SevenNet-0 (machine-learned potential) gives Ir1 Ni5 [Cmmm, No. 65] (remark: without LO-TO splitting) a highest zone-center phonon of 268 cm⁻¹.
TM gives Mg1 Pb1 Se4 Sn2 [Cmmm, No. 65] a volume of 25.4 Å³ per atom.
PBEsol gives Bi3 Ga4 N1 [Pm$\bar{3}$m, No. 221] a Poisson's ratio (Hill average) of 0.370.
LDA predicts that Cd1 Mn1 S2 [Cm, No. 8] (under biaxial strain of -1% in the (100) plane) has a largest spin moment on one atom of 4.242 μB.
mBJ predicts that F1 Lu1 O3 Sr2 [P4/nmm, No. 129] has a hole mass (harmonic mean over directions) of 2.263 m_e.
r²SCAN predicts that orthorhombic TiNiSi [Pnma] (-2% uniaxial strain along [100]) has a longest distance from Si to its first shell of neighbours of 2.619 Å and a mean transverse strain of 0.531 %.
WC predicts that Cr1 O1 [P4$_2$/mmc, No. 131] (under biaxial strain of -2.4% in the (001) plane, other dimensions fixed) has a magnetic moment of 0.00 μB per atom.
PET-OMat-S (machine-learned potential) gives Mg2Hg2ZnS5 [R3m] a lowest optical phonon at the zone centre (negative if imaginary) of 24.18 cm⁻¹.
SCAN0 gives B3P2As [Pmm2] (at 8 GPa) a calculated smallest direct gap of 2.740 eV.
r²SCAN gives Au1 Cu2 In1 [P4/mmm, No. 123] a bulk modulus of 131 GPa.
N12 gives coesite (SiO2) [C2/c] a hole mass (harmonic mean over directions) of 4.349 m_e.
SevenNet-0 (machine-learned potential) gives C3 Nb1 Si2 [P3m1, No. 156] a shear modulus (Hill average) of 73.76 GPa, a Young's modulus (Hill average) of 197.7 GPa, an elastic constant C11 of 326.9 GPa, an elastic constant C12 of 139.3 GPa, an elastic constant C13 of 134.8 GPa and an elastic constant C33 of 392.8 GPa.
PBEsol gives Al4 Cu1 Ta5 [P4/mmm, No. 123] a density of states within about 0.2 eV of the Fermi level of 0.502 states/eV per atom.
MACE-MPA-0 (machine-learned potential) predicts that Cu1 Hf5 Mn4 [P4/mmm, No. 123] (remark: without LO-TO splitting) has a highest zone-center phonon of 198 cm⁻¹.
HSE06 gives MgAu2Ga [Fm-3m] a volume of 17.1 Å³ per atom. Experimentally, MgAu2Ga (P63/mmc) has a volume of 17.91 Å³/atom (297 K, diffraction).
PBEsol predicts that C7 Si4 Ti3 [R3m, No. 160] (under biaxial strain of +2.4% in the (0001) plane) has a volume of 11.8 Å³ per atom.